Formula; Symmetry; System; Method; Cell volume per atom [Å^3/atom]; experiment
fcc Au; -; -; DFT-PBEsol; 17.0; volume 16.96 Å³/atom (diffraction)
monoclinic Cd4SSe2Te; Pm; +1.5% uniaxial strain along [010]; PET-MAD-S 1.6 (machine-learned potential); 29.6; -
orthorhombic Pb3TiZr2O9; Cmmm; -; r2SCAN+rVV10; 13.6; -
trigonal TiSSe; P-3m1; +2% uniaxial strain along [1-100]; PBE+D3(BJ); 19.4; -
orthorhombic CaCuO2; Cmcm; -; PET-OMAD-S (machine-learned potential); 12.3; -
rhombohedral B2SbAs; R3m; -; rSCAN; 15.9; -
orthorhombic CaCeZr2O7; Imma; -1.5% biaxial strain in the (100) plane; DFT-PBE; 13.4; -
rhombohedral GaAl4P4As; R3m; -; DFT-PBEsol; 20.9; -
GeSi2; Cm; -; DFT-PBEsol; 20.8; -
tetragonal Pd2NiSi6; I4/mmm; -; DFT-r2SCAN; 15.0; -
rhombohedral Ga5As2Sb3; R3m; +1.5% uniaxial strain along [0001]; r2SCAN+D3(BJ); 26.3; -
cubic SnS2; Fd-3m; -; DFT (LDA); 22.3; -